crystal	space group	case	functional	remark	result	expt.
fergusonite YTaO₄	C2/c	tin-for-tantalum substitution, 1 in every 4 substituted	DD-r2SCANH	doubtful: the k-mesh, or the interpolation on it, may be too coarse	calculated largest gap near EF 4.823 eV	undoped YTaO4 (C2/c): optical gap 5.0 eV (single crystal, absorption edge from Tauc plots of polarized transmittance)
NiCuAl3	R3m	(11-20) surface, 8.3 Å film	r²SCAN	-	mean NN distance 2.439 angstrom; film thickness measured between the outermost atomic centers 6.980 angstrom; min. internuclear distance 2.322 angstrom	-
ZrTi₄Mn(0 1 0) surface	C2/m	slab thickness = 8.9 Å	GGA-PBEsol	-	E_surf 1.97 J/m^2	-
KCd₂Zn₂As₃	R3̄m	-	PET-MAD-S 1.6 (machine-learned potential)	-	average volume per atom 24.5 Å³/atom	-